Computed values

Within r2SCAN meta-GGA, a β-nickel pyrophosphate(110) slab (14.9 Å thick film) (remark: not the ground state) is found to have a calculated band gap of 2.0 eV. Within HSE06 hybrid DFT, LaCoNiAs2 (space group I-4m2) is found to have a calculated band gap of 0.0 eV. Within r2SCAN meta-GGA, a (001) slab of TiPSe (approximately 12 Å thick, indexed in the ordered unit cell, with S on the outermost Se sites) is found to have a calculated band gap of 0.0 eV. Within HISS, the (010) surface of GaAlS2Se (space group Cm) (11.2 Å film) is found to have a calculated band gap of 3.3 eV. The (001) surface plane of hafnium germanate (HfGeO4) (space group P21212) (11.0 Å thick film) was studied in HSE06 hybrid DFT, where its calculated band gap equals 3.4 eV. BaCdCu4O6 (space group C2/m) was studied in r2SCAN meta-GGA, where its calculated band gap equals 0.0 eV. RuCo2NiAl4 (space group P4/mmm) was studied in HSE06 hybrid DFT, where its calculated band gap equals 0.0 eV. RhPdO2 (space group R-3m) was studied in HSE06 hybrid DFT, where its calculated band gap equals 0.0 eV. In experiments on RhPdO2 (R-3m), the band gap is 0 eV (metallic, no gap). a CuNi3Sn2Sb(010) slab (space group Cm) (6.0 Å thick film) was studied in BEEF-vdW, where its calculated band gap equals 0.0 eV. Within DFT (PBEsol), a La6Co2N(010) slab (space group C2/m) (7.7 Å thick film) is found to have a calculated band gap of 0.0 eV. Within HSE06 hybrid DFT, InGa2Al2B3P8 (space group P2) is found to have a calculated band gap of 1.4 eV. a tetragonal scheelite lutetium niobate(001) slab (10.7 Å thick film) was studied in rev-vdW-DF2, where its calculated band gap equals 3.6 eV. Within M06, Zn3STe2 (space group Cc) is found to have a calculated band gap of 2.6 eV. Within DFT-LDA, the (100) surface of Ca6GaAl (space group I4/mmm) (13.1 Å film) is found to have a calculated band gap of 0.0 eV. a TaPd3(10-10) slab (space group P63/mmc) (14.2 Å thick film) was studied in r2SCAN+SOC, where its calculated band gap equals 0.0 eV. a VMo6(10-11) slab (space group R-3m) (11.2 Å thick film) was studied in r2SCAN+rVV10, where its calculated band gap equals 0.0 eV. Within HSE06 hybrid DFT, a Mg4FeRh5(101) slab (space group P4/mmm) (12.0 Å thick film) is found to have a calculated band gap of 0.0 eV. Within HISS, a Rh5CuAl4(110) slab (space group P4/mmm) (6.3 Å thick film) is found to have a calculated band gap of 0.0 eV. a Nb3WCN3(11-20) slab (space group P3m1) (7.3 Å thick film) was studied in vdW-DF, where its calculated band gap equals 0.0 eV. Within HSE06 hybrid DFT, CaNiCN (space group P4/nmm) is found to have a calculated band gap of 0.0 eV. Within HISS, the (110) surface of La2H5 (space group I41/amd) (3.9 Å film) is found to have a calculated band gap of 0.0 eV. The (100) surface of In3P2As (space group Pmn21) (10.5 Å film) was studied in rVV10, where its calculated band gap equals 0.8 eV. Within DFT (PBEsol), Ti4CoNi3 (space group Amm2) is found to have a calculated band gap of 0.0 eV. Within HSE06 hybrid DFT, NiVO4 (space group C2/c) is found to have a calculated band gap of 1.9 eV.